SnSSe (space group #10); PBEsol+D3; theoretical electronic band gap 0.6 eV; vs experiment: SnSSe (alloy, P-3m1): band gap = 1.59 eV (nanostructure, diffuse reflectance)
LiAgTa2O6 (space group R32); HSE06; theoretical electronic band gap 3.4 eV